Task: estimate the r²SCAN result for MgBaS2O7 [Ama2] (remark: doubtful).
Answer: mh* (harmonic average over directions) 2.525 m_e

In experiments on In0.75Ga0.25P (P63mc), the band gap is 1.6 eV (nanostructure, 10 K, photoluminescence assigned to band-to-band emission).
Task: estimate the PBE+D3 result for ordered In0.75Ga0.25P [P-4m2] (-0.8% biaxial strain parallel to (001)).
Answer: computed minimum direct band gap 0.719 eV

Q: What does PW91 give for GaAu5 [R32]?
A: The density of states N(E) averaged over approximately EF ± 0.2 eV is 0.324 states/eV per atom.

Task: estimate the PBE result for a 2D slab of tantalum iridium telluride (TaIrTe4).
Answer: lattice parameter along the a axis 3.801 Å, cell parameter along the b axis 12.55 Å, mean nearest-neighbour (NN) spacing 2.708 Å and out-of-plane distance between the outermost atoms 4.039 Å

Task: estimate the HSE06 result for bismuth scandate (BiScO3) [R3c] (-1.5% biaxial strain parallel to (0001)).
Answer: computed minimum direct band gap 4.330 eV

Q: What does PBEsol give for neodymium cuprate (Nd2CuO4) [I4/mmm] (-1.5% biaxial strain parallel to (001))?
A: The magnetization M is 0.8 μ_B/atom.

As measured, YAlO3 (Pnma) has a formation enthalpy of -1813.4 kJ/mol (perovskite, 298 K).
Task: estimate the optB88-vdW result for yttrium orthoaluminate perovskite.
Answer: E_f -3.7 eV atom⁻¹

In experiments on SiO2 (amorphous), the electron mass is 0.5 m_e (film, tunnelling effective mass, thermally grown thin oxide, Fowler-Nordheim tunnelling).
Task: estimate the PBE+D3(BJ) result for silica (SiO2) [C2] (under uniaxial strain of -2% in the [010] direction).
Answer: CBM effective mass 0.58 m_e